First-principles data

Compound & Space group & Functional & Result & observed \\
\hline
TaI$_4$Br & C2/c & HSE06 & theoretical least direct gap 1.99 eV & - \\
LaCu$_2$Ag$_3$ & P6/mmm & r2SCAN & magnetic moment 0.00 μB/atom & - \\
HoBi$_2$O$_4$I & P4/mmm & PBE & volume 18.9 Å³/atom & volume 18.15 Å³/atom (diffraction) \\
RbAg2PS4 & I-42m & HSEsol & magnetic moment 0.00 μB/atom & - \\
Pd$_9$As & C2/m & PBE & volume 15.4 Å³/atom & - \\
KAgS & P63/mmc & r²SCAN+rVV10 & formation energy -0.79 eV/atom & - \\
Cs$_2$RbI$_3$ & P$\bar{3}$m1 & HSEsol & theoretical band gap 4.83 eV & - \\
Ag$_2$MnI$_4$ & I$\bar{4}$2m & PBEsol+DMFT at 600 K & magnetic ions' share of the states at the poorer edge of that gap 4 % & - \\
HfMoB$_2$ & Amm2 & r2SCAN & volume 11.4 Å³/atom & - \\
CaTiF$_6$ & Fm$\bar{3}$m & r²SCAN0 & theoretical least direct gap 8.42 eV; density 2.43 g/cm³ & - \\
MgZr$_3$I$_6$ & R$\bar{3}$ & r²SCAN+D3 & density 5.42 g/cm³; energy above competing phases 205 meV/atom & - \\
MnCo5Be2 & R-3m & r2SCAN & volume 10.1 Å³/atom & - \\